DFT results

AgBSe2, Ge replacing B (Ge_B) in a sheet, 1 in 8 | r2SCAN+D3(BJ) | EA 4.89 eV
triclinic AuBi2F12 (P-1) | HSE06+D3(BJ) (remark: doubtful: it includes the strain energy of another functional's geometry) | E_f -1.52 eV atom⁻¹
tetragonal Sn2TiO4 (P4_2/mbc), Fe replacing Sn (Fe_Sn), 1 in 8 | r2SCAN+rVV10 | total spin moment per cell 4 μ_B | largest on-site spin moment 3.334 μ_B
Cd3S2Se (P63mc), neutral F interstitial, 36-atom cell | r2SCAN | maximum atomic displacement in the host lattice 0.246 Å
Ti4Fe (I4/m), (110) surface, 15.0 Å film | r2SCAN | work function Φ 3.82 eV
orthorhombic InCuHfSe3 (Cmcm), neutral Cu-on-Hf antisite defect (Cu_Hf), 36-atom cell | r2SCAN+rVV10 (remark: doubtful: the moment doesn't fit the electron count, so bands are partly filled on this k-mesh) | total spin moment per cell 0.628 μ_B | largest on-site spin moment 0.152 μ_B
tetragonal ordered Rb0.5Li0.5Cl (P4/nmm), neutral native Cl interstitial (Cl_i), 32-atom cell | r2SCAN | calculated maximum gap around the Fermi energy 4.216 eV
trigonal BaIrAlO6 (P312) | HSE06 | calculated maximum gap around the Fermi energy 1.003 eV | calculated gap between the highest occupied and lowest unoccupied levels 1.003 eV
hexagonal LuPtSn (P-62m), (10-10) surface, 6.4 Å film | PBEsol | specific surface energy 1.49 J m-2
hexagonal Ti4InSbN2 (P-6m2), neutral In vacancy (V_In), 32-atom cell, from the pure elements | LDA (remark: doubtful: it includes the strain energy of another functional's geometry) | defect formation energy 2.43 eV
rhombohedral gallium telluride (R-3m), 2D sheet, 2 layers | rVV10 | EA 4.38 eV
orthorhombic iridium monosilicide, (010) surface, 4.9 Å film | LDA | work function Φ 5.04 eV [measured: IrSi (Pnma): work function = 5.08 eV (photoemission in UHV)]
Zr (Fm-3m), (110) surface, 7.9 Å film | HISS | calculated electronic band gap 0.00 eV [measured: bulk Zr (P63/mmc): band gap = 0 eV (a metal, no gap)]
cubic VMnRuZn (F-43m), Pd replacing Ru (Pd_Ru), 1 in 8 | GAM (remark: doubtful: it includes the strain energy of another functional's geometry) | substitution energy 0.18 eV
orthorhombic Ca2ZnO3 (Cmc2_1), (100) surface, 11.2 Å film | HSE06 | calculated minimum direct energy gap 3.250 eV
tetragonal Nb3Au2 (I4/mmm), Mn replacing Au (Mn_Au), 1 in 10 | r2SCAN (remark: doubtful) | substitution energy 0.61 eV
D019 WIr3, (10-11) surface, 9.7 Å film | r2SCAN | work function Φ 4.90 eV
monoclinic LuO2 (C2/m), (010) surface, 7.1 Å film | r2SCAN | specific surface energy 1.60 J m-2
orthorhombic La2AlSi (Pmc2_1), Pb replacing Si (Pb_Si), 1 in 8 | MACE-MPA-0 (machine-learned potential) | substitution energy 0.58 eV
Hf2MnCo3 (P63/mmc), Nb substituting for Hf, 1 in 12 | MACE-MPA-0 (machine-learned potential) (remark: not the ground state) | substitution energy 0.53 eV
FeSb2 (Pnnm), (010) surface, 12.9 Å film | MACE-MPA-0 (machine-learned potential) | specific surface energy 0.88 J m-2
Fe2Al (I41/amd), (110) surface, 7.6 Å film | r2SCAN | DOS near EF (about ±0.2 eV) 0.537 states/eV per atom | spin polarization near the Fermi level -40.04 % | largest on-site spin moment 2.972 μ_B
Mn2Ag2AlS6, (010) film, about 10 Å thick (on the ordered crystal's own axes), with O for the outermost S | r2SCAN | work function Φ 5.87 eV
tetragonal ordered Hg0.4Zn0.6S0.8Se0.2 (I-4m2), (100) surface, 3.9 Å film | HSE06 | calculated electronic band gap 2.69 eV
trigonal Ni3Au2CuSn6 (P-31m), neutral native Au interstitial (Au_i), 36-atom cell, from the pure elements | HSE06 (remark: doubtful: it includes the strain energy of another functional's geometry) | defect formation energy -0.03 eV
t-zirconia, Pb replacing Zr (Pb_Zr), 1 in 8 | GLLB-SC | calculated maximum gap around the Fermi energy 4.903 eV | calculated gap between the highest occupied and lowest unoccupied levels 4.903 eV [measured: undoped ZrO2 (tetragonal, P42/nmc): band gap = 5.8 eV]
rhombohedral calcium nitride bromide (R-3m), (11-20) surface, 7.3 Å film | rSCAN (remark: doubtful: it includes the strain energy of another functional's geometry) | specific surface energy 0.88 J m-2
tetragonal SrNbIr (P4/nmm), (100) surface, 6.8 Å film | PBEsol | specific surface energy 1.46 J m-2
monoclinic CaTlBr3 (P2_1/m), 2D sheet, 1 layer | HSE06 | calculated electronic band gap 4.74 eV
CoCu2Al4 (R-3m), (11-20) surface, 5.5 Å film | r2SCAN+rVV10 | DOS near EF (about ±0.2 eV) 0.350 states/eV per atom | largest on-site spin moment 1.721 μ_B
orthorhombic SrCaMnSe3 (Cmcm), neutral Mn vacancy (V_Mn), 36-atom cell, from the pure elements | SevenNet-0 (machine-learned potential) (remark: not the ground state) | defect formation energy 1.10 eV
hexagonal PbAt2 (P6_3mc), 2D sheet, 2 layers | HISS+SOC | calculated electronic band gap 1.15 eV